Calculated properties

HSE06 run on Sc8InS4 (I4/m), (101) face, 3.4-Å-thick slab (remark: doubtful: it includes the strain energy of another functional's geometry) finished: surface formation energy = 1.17 J/m²
r2SCAN run on VPt12Pd3 (P4/mmm), Au substituting for Pt (site 3 of 5), 8.33% Au finished: a = 3.925 Å, c = 15.75 Å, average distance from the dopant site to its 12 nearest neighbors = 2.824 Å, ΔV_atom/V_atom = 0.972 %
SevenNet-l3i5 (machine-learned potential) run on MgCd2Hf3N6 (P31m) finished: bulk modulus B = 167 GPa
TM run on Ir2Rh3 (P2_1/m), (010) face, 7.6-Å-thick slab finished: density of states within about 0.2 eV of the Fermi energy = 1.735 states/eV per atom
PET-OMat-S (machine-learned potential) run on Ti3W4 (Fmm2) finished: volume per atom = 16.4 Å3/atom
PBEsol run on ordered CdS0.2Se0.8 (Cm), Ga_{Cd} defect (site 1 of 5), sublattice concentration 1/15 finished: calculated widest gap in the density of states around E_F = 0.467 eV, calculated HOMO-LUMO gap = 0.000 eV
PBEsol run on MgScNi, (001)-oriented slab, slab thickness of about 8 Å, indexed in the ordered cell, Mg atoms nearest the surface replaced with Cd finished: work function = 3.74 eV
r2SCAN run on L21 NbNi2Sn, (110) face, 13.0-Å-thick slab finished: mean distance to the closest neighbouring atom = 2.546 Å, distance between the top and bottom atomic planes of the slab = 11.59 Å, minimum atomic pair distance r_min = 2.493 Å
GAM run on LaHS2 (P21/m) finished: formation energy from the elements = -1.27 eV per atom
r2SCAN run on SnSi3O8 (C2), neutral O vacancy (site 3 of 4), 24-atom cell, from the pure elements finished: defect formation enthalpy ΔH_f = 3.82 eV
vdW-DF3-opt2 run on HfGeTe, (100)-oriented slab, ~10 Å thick finished: density of states within about 0.2 eV of the Fermi energy = 0.331 states/eV per atom
rev-vdW-DF2 run on AsP5 (Cm) (remark: doubtful: the gap is so narrow that the bands may be inverted) finished: reciprocal of the direction-averaged inverse hole effective mass = 0.423 m0
r2SCAN run on Ga7AlN5P3 (P3m1), As_{N} defect (site 5 of 5), sublattice concentration 1/15 finished: a = 3.452 Å, c = 22.79 Å, average distance from the dopant site to its 4 nearest neighbors = 2.366 Å, ΔV_atom/V_atom = 3.137 %
HSE06 run on Ga3Al3PSb5 (Pmm2), neutral Al vacancy (site 3 of 3), 24-atom cell finished: calculated widest gap in the density of states around E_F = 0.500 eV, calculated HOMO-LUMO gap = 0.000 eV
DD-RSH-CAM run on Ag2MnI4 (P-42m), Ga substituting for Mn, 1 in 4 finished: calculated HOMO-LUMO gap = 1.516 eV, total spin magnetic moment of the cell = 16 Bohr magnetons, maximum spin magnetic moment on a single atom = 4.644 Bohr magnetons
r2SCAN run on In2BPAs2 (Imm2), neutral B vacancy, 30-atom cell, from the pure elements finished: defect formation enthalpy ΔH_f = -0.57 eV
PBEsol run on In2GaAlTe4 (C2), (100) face, 10.5-Å-thick slab (remark: doubtful: the cells may differ in a second way, such as a distortion that only some of them made, so their differences needn't come from the stated change) finished: surface formation energy = 0.32 J/m²
r2SCAN run on YZr2Ni9 (R-3m) finished: elastic stiffness constant C33 = 301.3 GPa, elastic stiffness constant C44 = 65.83 GPa, isotropic Poisson ratio (VRH) = 0.320, polycrystalline longitudinal elastic wave velocity v_l = 5.758 km s⁻¹, aggregate shear-wave velocity V_S = 2.965 km s⁻¹, elastic Debye temperature θ_D = 416.4 K
r2SCAN+SOC run on NbPt8 (I4/mmm) finished: density of states within about 0.2 eV of the Fermi energy = 0.847 states/eV per atom
PBEsol run on HfSiO4 (I4_1/amd) finished: volume per atom = 10.8 Å3/atom; vs lab value: volume = 10.73 Å³/atom (diffraction)
r2SCAN run on RaCa2Sb2 (P-3m1), Sn_{Sb} defect, sublattice concentration 1/12 finished: total spin magnetic moment of the cell = 1 Bohr magnetons, maximum spin magnetic moment on a single atom = 0.368 Bohr magnetons
r2SCAN run on Pt3Au2 (P-3m1) finished: a = 2.794 Å, c = 11.93 Å
PBEsol run on IrRh4, (110)-oriented slab, roughly 8 Å in thickness, corresponding to a {210} face of the cubic parent finished: density of states within about 0.2 eV of the Fermi energy = 1.423 states/eV per atom
OFR2 run on Ca3Mg2NbO6 (C2) (remark: doubtful: it includes the strain energy of another functional's geometry) finished: formation energy from the elements = -2.53 eV per atom
HISS+SOC run on Ta2Pt2SiGe (Pmn21) finished: density of states within about 0.4 eV of the Fermi energy = 0.389 states/eV per atom
PET-MAD-S 1.6 (machine-learned potential) run on Ca2Pd2SnGe3 (Cm) finished: formation energy from the elements = -0.62 eV per atom
rev-vdW-DF2 run on ordered RuCl2.5I0.5 (Amm2) finished: density of states within about 0.4 eV of the Fermi energy = 0.718 states/eV per atom
PBEsol run on Fe2Co8Ni5Pd (Cm) finished: volume per atom = 10.8 Å3/atom
r2SCAN run on Sr2Ag2In (P4/mbm), (100) face, 8.1-Å-thick slab finished: work function = 2.53 eV
PBEsol run on TiRhCu2 (I4/mmm) finished: min. optical phonon freq. at Γ (imag. as negative) = 163.2 1/cm
HLE17 run on SrVO3 (P21/m), (010) surface, 5.9 Å film finished: net magnetic moment μ = 0.20 μB per atom
HSE06 run on CaPt2 (P6_3/mmc), (10-10) face, 9.3-Å-thick slab finished: calculated band-gap energy = 0.00 eV